Computed values

Formula	Space group	Case	Functional	Remark	Result	experiment
monoclinic nickel tungstate	-	uniaxially strained by +3% along [010]	r²SCAN	-	largest single-site spin moment (m_max) 1.671 μ_B; E_strained − E_unstrained 5.157 meV atom⁻¹; σ_uniaxial (tensile > 0) 5.387 GPa	unstrained NiWO4 (P2/c): ordered moment = 2.25 μB (single crystal, for Ni, single-crystal neutron diffraction)
HfTiVTe₆	P3m1, No. 156	+1.6% (0001) biaxial strain	HSE06+D3(BJ)	-	largest single-site spin moment (m_max) 1.958 μ_B	-
BaFe2Sb4O14	C2/c	-	HSE06	-	largest single-site spin moment (m_max) 4.125 μ_B	-
MnZrO₃	R3c, No. 161	+0.75% (0001) biaxial strain	PBEsol	-	largest single-site spin moment (m_max) 4.299 μ_B; E_strained − E_unstrained 1.031 meV atom⁻¹; avg. in-plane stress (+ = tension) 2.053 GPa	-
MnHgCl₂	C2/m, No. 12	-	PBEsol+U	-	largest single-site spin moment (m_max) 4.692 μ_B	-
nickel tantalate (NiTa₂O₆)	P4̄2₁m, No. 113	-	mBJ	-	largest single-site spin moment (m_max) 1.802 μ_B	NiTa2O6 (P42/mnm): ordered moment = 1.6 μB (for Ni, 1.5 K, neutron powder diffraction)
Li₃CrH₆	C2/m, No. 12	-	GAM	-	largest single-site spin moment (m_max) 3.105 μ_B	-
GdOH	R3̄m, No. 166	-	RS-DDH	-	largest single-site spin moment (m_max) 6.843 μ_B	-
CaV₃O₈	P2₁/m, No. 11	-	PBEsol	-	largest single-site spin moment (m_max) 0.524 μ_B	-
C7H7Cl2CuN7	P-1	at 3 GPa	rVV10	-	largest single-site spin moment (m_max) 0.512 μ_B	-
GdCo₂Ge₂	I4/mmm, No. 139	[001]–[100] shear strain: +1.5%	r²SCAN	doubtful: the result may have an error that comes from the set-up or the analysis	largest single-site spin moment (m_max) 7.157 μ_B	-
RaCrS2	P4/nmm	+4.5% biaxial strain in the (001) plane, other dimensions held	HISS	-	largest single-site spin moment (m_max) 3.518 μ_B	-
MnNiV₂O₇	C2, No. 5	-	r²SCAN	not the ground state	largest single-site spin moment (m_max) 4.138 μ_B	-
ScAgCu2F8	I-4	+1.2% biaxial strain in the (001) plane	PBE0	-	largest single-site spin moment (m_max) 0.850 μ_B	-
PuO	R3̄m, No. 166	uniaxially strained by +0.8% along [11̄00]	PBEsol+SOC	-	largest single-site spin moment (m_max) 4.326 μ_B; maximum absolute site-resolved orbital moment m_orb 1.859 μ_B	-
sodium hexafluoroiridate(IV) (Na₂IrF₆)	P3̄1m, No. 162	under an applied pressure of 10 GPa	PBEsol+SOC	-	largest single-site spin moment (m_max) 0.215 μ_B; maximum absolute site-resolved orbital moment m_orb 0.353 μ_B	-
LiMnSbO	Pmma, No. 51	-	HSE06	-	largest single-site spin moment (m_max) 3.567 μ_B	-
MnSnCl6	P312	-	HSE06	not the ground state	largest single-site spin moment (m_max) 4.543 μ_B	-
Hf₄Fe₄Cu₂Rh₂AlIn₃	Fmm2, No. 42	+1% equibiaxial strain in (001), other strain components zero	PBEsol	doubtful	largest single-site spin moment (m_max) 1.268 μ_B	-
K2Pd2CoS4	Fmmm	spins alternating (010) planes	PBEsol	-	largest single-site spin moment (m_max) 0.919 μ_B; ΔE vs. the FM-initialized calculation 9.03 meV per Co atom	-
potassium oxopentachloromolybdate(V) (K₂MoOCl₅)	I4mm, No. 107	uniaxially strained by -2% along [100]	revTPSS	-	largest single-site spin moment (m_max) 0.842 μ_B	-
CrSnO₂	P6₃/mmc, No. 194	90° spin-spiral state	LDA	-	largest single-site spin moment (m_max) 2.779 μ_B; total energy with respect to the solution started from parallel spins 0.675 meV per Cr atom	-
infinite-layer YNiO₂	-	-	r²SCAN+SOC	doubtful	largest single-site spin moment (m_max) 0.829 μ_B	-
Ba₃NiO₄	R3̄c, No. 167	-	HSEsol	-	largest single-site spin moment (m_max) 1.473 μ_B	-
Na₂AuCoO₄	Pm, No. 6	under an applied pressure of 2 GPa	PBEsol+SOC	-	largest single-site spin moment (m_max) 1.482 μ_B; maximum absolute site-resolved orbital moment m_orb 0.143 μ_B	-
MnZnGa₄O₈	F4̄3m, No. 216	+2% (111) biaxial strain	r²SCAN	-	largest single-site spin moment (m_max) 4.474 μ_B; E_strained − E_unstrained 9.069 meV atom⁻¹; avg. in-plane stress (+ = tension) 6.865 GPa	-
InMnVF₆	P312, No. 149	-	HSE06	-	largest single-site spin moment (m_max) 4.643 μ_B	-
Cu₂FeAlO₄	P3̄m1, No. 164	+3% equibiaxial strain in (101̄0), other strain components zero	HSE06	-	largest single-site spin moment (m_max) 1.046 μ_B	-
O3-lithium chromium oxide	-	uniaxially strained by -1.6% along [0001]	HSE03	not the ground state	largest single-site spin moment (m_max) 2.869 μ_B	unstrained LiCrO2 (R-3m): ordered moment = 2.68 μB (for Cr, neutron diffraction)
Ba2CoB2O6	R-3m	-	r²SCAN+SOC	-	largest single-site spin moment (m_max) 2.681 μ_B; maximum absolute site-resolved orbital moment m_orb 0.470 μ_B	-
Cd2Mn2SeTe3	P3m1	-	rSCAN	-	largest single-site spin moment (m_max) 4.378 μ_B	-
VSn₃Se₈	P3̄m1, No. 164	-2.25% equibiaxial strain in (0001), other strain components zero	HSE06+D3(BJ)	-	largest single-site spin moment (m_max) 1.440 μ_B	-